MgO4V2 (space group #14) by PBE+U => volume 11 Å³ per atom; vs expt.: MgO4V2 (Fd-3m): volume = 10.66 Å³/atom (diffraction)
B4O5F2 (space group Cmc21) by r2SCAN meta-GGA => volume 9 Å³ per atom
I6K2Re (space group #225) by r2SCAN meta-GGA => volume 41 Å³ per atom; vs expt.: I6K2Re (Pc): volume = 38.75 Å³/atom (295 K, diffraction)
Be4Al5Mo3O16 (space group Pm) by r2SCAN+U => volume 9 Å³ per atom
AgRhSe2 (space group #164) by r2SCAN+rVV10 => volume 19 Å³ per atom
MnReI2Cl4 (space group C2) by r2SCAN+U => volume 31 Å³ per atom
B2Be2HTa2 (space group #187) by r2SCAN meta-GGA => volume 9 Å³ per atom
BrCdCl2Rb (space group #127) by DFT (PBEsol) => volume 28 Å³ per atom
ordered Hg0.2Zn0.8Te (space group #82) by HSE06 hybrid DFT => volume 30 Å³ per atom
BLi3N2 (space group #136) by r2SCAN+rVV10 => volume 9 Å³ per atom; vs expt.: volume = 9.45 Å³/atom (diffraction)
Li2CuP (space group F-43m) by r2SCAN meta-GGA => volume 12 Å³ per atom; vs expt.: Li2CuP (P-3m1): volume = 13.68 Å³/atom (diffraction)
MoNaO6Re (space group #129) by DFT (PBE) => volume 13 Å³ per atom
AsMnNa2 (space group #129) by r2SCAN meta-GGA => volume 25 Å³ per atom
Ac2PbSb4 (space group #115) by r2SCAN+rVV10 => volume 35 Å³ per atom
FeO3Rh (space group #160) by r2SCAN+U => volume 11 Å³ per atom
H3KO5S (space group #9) by r2SCAN+rVV10 => volume 12 Å³ per atom